First-principles data

Formula; Space group; System; Theory; Remark; Result; measured
CdO5Sr4; I4/m; -; Boltzmann equation in r2SCAN; -; r2SCAN average phonon linewidth-to-frequency ratio at room temperature 33.6 %; -
In2Mg2S5; P-3m1; -; DD-r2SCANH with spin-orbit coupling; -; excess of the smallest direct bandgap over the fundamental bandgap at the DD-r2SCANH level 0.00 eV; -
MnPV; Pnma; -; r²SCAN; -; V/N 11.9 Å^3/atom; -
LiSn4Te7; P-3m1; -; r2SCAN+rVV10, from the optical spectrum; -; free-carrier plasma energy 2.86 eV; -
BaCu3O4; Pm-3n; -; r2SCAN+U, Reuss's bound at 300 K; -; B_Reuss at room temperature at the r2SCAN+U level 126.6 GPa; -
galenobismutite (Bi2PbS4); -; (100) surface; r2SCAN+rVV10; -; E_surf 0.38 J m-2; -
Ti6IrAu; Pm-3; -; r²SCAN; the magnetic order is undecided; "site magnetic moment (max.) 0.41 Bohr magnetons; saturation magnetization 0.09 T; abs((N_↑ − N_↓)/(N_↑ + N_↓)) at EF 1 %; min(E_non-FM) − EFM -7 meV per magnetic atom"; -
Cr2SiO4; Fddd; -; Boltzmann equation in r2SCAN+U; -; "coherence fraction κC/κL at room temperature (r2SCAN+U, BTE) 3.44 %; mean relative phonon linewidth at room temperature (BTE, r2SCAN+U) 1.37 %"; -
Ba2CoO6W; Fm-3m; -; r2SCAN with the gap of HSE06, with independent particles; -; "optical constant k of the film at 193 nm 0.84; refractive index n of the film at 193 nm 2.39"; -
C4F6Hg; P-1; -; HSE06+D3; -; V/N 15.0 Å^3/atom; volume = 13.73 Å³/atom (110 K, diffraction)
chalcopyrite As2MgSn; -; -; HSE06; -; "HSE06 conduction-band complexity factor 0.9; HSE06 electron effective mass along the lightest direction 0.10 m_0; largest principal electron effective mass (HSE06) 0.10 m_0; HSE06 minimum direct CB1–CB2 splitting near the CBM 0.68 eV; assured Nv*K* for electrons (HSE06) 0.9; assured m*_DOS,e (HSE06) 0.10 m_0"; -
AuPd4; Immm; -; r²SCAN; -; V/N 15.5 Å^3/atom; -